compound; space group; case; theory; remark; result; expt.
AlGaP2O8; C2; -; DFT-PBEsol; -; B0 14 GPa; Al0.5Ga0.5PO4 (alloy, C2221): bulk modulus = 19 GPa (synchrotron X-ray diffraction in a diamond anvil cell)
MgZn2S3; P3m1; -; DFT-PBEsol; -; "lattice constant a 3.850 Å; lattice constant c 9.479 Å"; -
InGaTe2; P63mc; isolated sheet, 2-layer-thick film; PBE+D3(BJ); doubtful; electron affinity 4.06 eV; -
Bi2O2Se; I4/mmm; neutral O vacancy, 25-atom cell, from the pure elements; DFT-PBEsol; -; energy of formation 3.35 eV; -
SnSi2(100) slab; I-4m2; 8.3 Å film with H-terminated surfaces; DFT (LDA); -; ionization potential 4.57 eV; -
Cd3HgZnTe5; Cm; (010) surface, 9.1 Å film; DFT-PBEsol; -; electron affinity 3.90 eV; -
Cd6SnSb; P4/mmm; -; DFT-PBE; -; ΔHf 0.07 eV/atom; -
Rb2CdHgF6; Fm-3m; -; DFT-PBE; -; average volume per atom 19.0 Å³ per atom; -
Hf2CN; R-3m; neutral hafnium vacancy (V_Hf) (next to 6 C), periodic cell with 32 atoms; DFT-r2SCAN; -; density of states N(E) averaged over approximately EF ± 0.4 eV 0.165 states/eV per atom; -
TiWGe2Si2; F222; -; SevenNet-0 (machine-learned potential); -; ΔHf -0.38 eV/atom; -
NbMoB4; P6/mmm; -; DFT-r2SCAN; -; density of states N(E) averaged over approximately EF ± 0.4 eV 0.359 states/eV per atom; -
HgS(10-10) slab; P63mc; film thickness 7.2 Å; DFT (LDA); -; electron affinity 4.76 eV; -